Computed values

According to PBE+D3(BJ), W3MoTe7Se (Pm) has a ΔHf of -0.1 eV atom⁻¹.
At the GFN1-xTB (tight binding) level, WSSe (P-6m2) shows a calculated widest gap in the density of states around EF of 1.265 eV and a calculated HOMO-LUMO gap of 1.265 eV. When WSSe (P3m1) is measured, the optical gap is 1.9 eV (film, 1 layer, 0 K, photoluminescence).
At the DFT (PBEsol) level, Na2ZnS2 (Ibam) shows a low-frequency dielectric constant of 12.
According to r2SCAN+rVV10, a two-dimensional crystal of SiSSe (P3m1) (3 layers thick) has an electron effective mass m* of 0.26 m_0.
At the DFT (PBEsol) level, Al2NP (P3m1) shows a compression modulus of 117 GPa.
According to DFT (PBEsol), the (100) surface of MnAs (Pnma) (5.4 Å film) has an E_surf of 2.1 J/m2.
At the r2SCAN+D3(BJ) level, a sheet of 2H-SnS2 (P-3m1) (4 layers) shows an electron affinity χ of 5.2 eV. In the lab, SnS2 (P-3m1) shows an electron affinity of 4.16 eV (single crystal, 300 K, slight surface contamination, possible band bending, XPS and IPES).
At the DFT (PBEsol) level, Ta3Ge4Si2 (C2) shows a cell length a of 8.465 Å, a b lattice parameter of 4.886 Å, a lattice parameter c of 6.680 Å, a density ρ of 10.69 g cm⁻³, a ⟨dNN⟩ of 2.606 Å and a β (conventional cell) of 90.14 °.
At the DFT (PBEsol) level, a (10-10) slab of TiMoN2 (P-3m1) (7.4 Å thick) shows a density of states N(E) averaged over approximately EF ± 0.2 eV of 0.560 states/eV per atom.
According to SCAN, a neutral Ge-on-Ga antisite defect (Ge_{Ga}) (4-fold site) in alpha-Ga4GeO8 (26-atom supercell, referenced to the pure elements) (remark: doubtful: it includes the strain energy of another functional's geometry) has an energy of formation of 2.2 eV.
According to HSE06@PBE, a sheet of Sb2Ge3O9 (P63/m) (1 layer) has an electron affinity χ of 1.7 eV.
At the DFT (PBEsol) level, a (0001) slab of hcp nickel (12.1 Å thick) shows a magnetization M of 0.6 μB/atom.
At the DFT (PBEsol) level, Sc3InGa2N6 (P2/m) shows a ΔHf of -1.0 eV atom⁻¹.
According to r2SCAN+D3(BJ), a sheet of PdPtSTe (R3m) (1 layer) has a ΔHf of -0.1 eV atom⁻¹.
According to DFT (PBE), a substitutional Cd impurity at the In site (Cd_{In}) (6-fold site) in Ni2In3 (P-3m1) (substituted fraction x = 1/18) has a density of states N(E) averaged over approximately EF ± 0.4 eV of 0.381 states/eV per atom.
According to r2SCAN meta-GGA, a substitutional Hf impurity at the La site (Hf_{La}) in LaLuF6 (P2/m) (substituted fraction x = 1/4) (remark: doubtful) has a largest single-site spin moment (m_max) of 0.355 Bohr magnetons.
At the AM05 level, Sc4Ir7Si6 (Im-3m) shows a density of states N(E) averaged over approximately EF ± 0.4 eV of 0.447 states/eV per atom.
At the MACE-MPA-0 (machine-learned potential) level, SnGe3O8 (C2) shows a compression modulus of 17 GPa.
According to LAK, a neutral Sr-on-Mg antisite defect (Sr_{Mg}) in Sr2MgWO6 (strontium magnesium tungstate) (I4/m) (40-site supercell) has a calculated widest gap in the density of states around EF of 3.364 eV and a calculated HOMO-LUMO gap of 3.364 eV. Measurements on undoped Sr2MgWO6 (I4/m) find an optical gap of 3.6 eV (at room temperature, from the onset of optical absorption).
According to r2SCAN+D3(BJ), HfZrCl8 (P2) has a calculated VBM–CBM gap of 4.0 eV.
At the DFT (PBE) level, C substituting for N in rock-salt HfN (Fm-3m) (1 in 27) shows a density of states N(E) averaged over approximately EF ± 0.4 eV of 0.273 states/eV per atom.
According to HSE06 hybrid DFT, the (11-20) surface of In3As2Sb (P3m1) (8.8 Å film) has a VBM depth below vacuum of 5.2 eV.
At the MACE-MPA-0 (machine-learned potential) level, Ag2In3 (P-3m1) shows a compression modulus of 46 GPa.
According to MACE-MPA-0 (machine-learned potential), KNaSb2O6 (R3) has a compression modulus of 51 GPa.
At the DFT (PBE) level, enargite-type copper(I) tetrathiophosphate shows a ΔHf of -0.3 eV atom⁻¹.
At the DFT (PBEsol) level, a (110) slab of rock-salt sodium bromide (Fm-3m) (4.2 Å thick) shows a VBM depth below vacuum of 6.2 eV.
At the r2SCAN meta-GGA level, a (110) slab of Mo (molybdenum) (15.5 Å thick) shows a ⟨dNN⟩ of 2.681 Å, a height difference between the highest and lowest nuclei in the film of 13.19 Å and a minimum interatomic distance of 2.646 Å.
According to AM05, Sc3AlN4 (C2/m) has a calculated HOMO-LUMO gap of 0.179 eV.
According to r2SCAN meta-GGA, LuAsO4 (lutetium orthoarsenate) (I41/amd) has a cell length a of 6.958 Å and a lattice parameter c of 6.234 Å. As measured, it has a = 6.949, c = 6.23 Å (diffraction).
At the DFT-LDA level, a (001) film of MnSe (about 8 Å thick) (remark: not the ground state) shows a workfunction of 4.6 eV.
According to r2SCAN meta-GGA, In5AlN6 (P2/m) has an average volume per atom of 12 Å^3/atom.
At the DFT (PBE) level, a substitutional N impurity at the O site (N_{O}) (next to 2 Ta) in TaNbO5 (Pm) (substituted fraction x = 1/20) shows a net μ_spin per cell of 1 Bohr magnetons and a largest single-site spin moment (m_max) of 0.262 Bohr magnetons.